Simulation summary

1. Ba2NiZnN (No. 123): r2SCAN magnetic moment 0.00 Bohr magnetons per atom
2. Cu5FeCl12 (No. 2): r2SCAN+U+rVV10 magnetic moment 0.00 Bohr magnetons per atom
3. elpasolite-type K2LiFeF6 (Fm-3m): r2SCAN+U magnetic moment 0.00 Bohr magnetons per atom
4. Zr5TaZn4 (No. 123): r2SCAN magnetic moment 0.00 Bohr magnetons per atom
5. BaMg2PdGa (No. 123): r2SCAN magnetic moment 0.17 Bohr magnetons per atom
6. MnGa2O4 (manganese gallium oxide) (No. 82): r2SCAN+U magnetic moment 0.00 Bohr magnetons per atom
7. GdOsRhSi2 (No. 119): r2SCAN magnetic moment 0.00 Bohr magnetons per atom
8. Cu3In3O8 (No. 14): r2SCAN magnetic moment 0.00 Bohr magnetons per atom
9. C16H28Cl6MnN4 (No. 2): r2SCAN+rVV10 magnetic moment 0.09 Bohr magnetons per atom
10. TaNb2Fe (I4/mmm): r2SCAN magnetic moment 0.00 Bohr magnetons per atom
11. inverse Heusler Fe2NiGa: r2SCAN magnetic moment 1.33 Bohr magnetons per atom; vs measured: saturation moment per atom = 1.222 μB (inverse Heusler, Hg2CuTi type, SQUID magnetometry)
12. Rb3Rh2O6 (No. 148): r2SCAN magnetic moment 0.27 Bohr magnetons per atom
13. Ni2RuRh2 (No. 164): r2SCAN magnetic moment 0.00 Bohr magnetons per atom
14. TiCrSi4 (No. 3): r2SCAN magnetic moment 0.00 Bohr magnetons per atom
15. Sr2LaIn (No. 99): r2SCAN magnetic moment 0.27 Bohr magnetons per atom
16. NbFeNiRh (No. 47): r2SCAN magnetic moment 0.46 Bohr magnetons per atom